Computed values

CePd2Ga2 (P4/nmm, no. 129) ((110) biaxial strain, ε = +0.75%) was studied in DFT (PBEsol), where its mean atomic volume equals 18.4 Å³ per atom.
When LiHS (Ama2) is measured, the volume is 15.90 Å³/atom (diffraction). LiHS (Ama2, no. 40) was studied in AM05, where its mean atomic volume equals 16.1 Å³ per atom.
Within SevenNet-0 (machine-learned potential), GeSi2O6 (C2, no. 5) is found to have a mean atomic volume of 13.7 Å³ per atom.
ordered Hf0.5Zr0.5O2 (Cmmm, no. 65) was studied in DFT (LDA), where its mean atomic volume equals 12.3 Å³ per atom.
Within SevenNet-0 (machine-learned potential), CoPd (Pm-3m, no. 221) is found to have a mean atomic volume of 13.5 Å³ per atom.
Cd2SnZnO4 (Amm2, no. 38) (under 6 GPa) was studied in DFT (LDA) (remark: doubtful: it relaxed to a cell whose proportions differ from the given one's by over 8%), where its mean atomic volume equals 12.3 Å³ per atom.
In experiments on AlF3 (R-3c), the volume is 10.92 Å³/atom (diffraction). cubic AlF3 was studied in BLYP, where its mean atomic volume equals 12.5 Å³ per atom.
Within DFT (PBEsol), In3Ag5 (Pm, no. 6) is found to have a mean atomic volume of 18.9 Å³ per atom.
Y3MnB7 (Cmcm, no. 63) was studied in DFT (PBE), where its mean atomic volume equals 11.4 Å³ per atom.
Within DFT (PBEsol), Mg2LaTaO6 (R-3, no. 148) ((0001) biaxial strain, ε = +2%) is found to have a mean atomic volume of 13.1 Å³ per atom.
PtCu5 (C2/m) was studied in EAM (force field), where its mean atomic volume equals 11.7 Å³ per atom.
In the lab, Ti3Au (Pm-3n) shows a volume of 16.54 Å³/atom (diffraction). β-Ti3Au (Pm-3n, no. 223) was studied in vdW-DF-C09, where its mean atomic volume equals 16.0 Å³ per atom.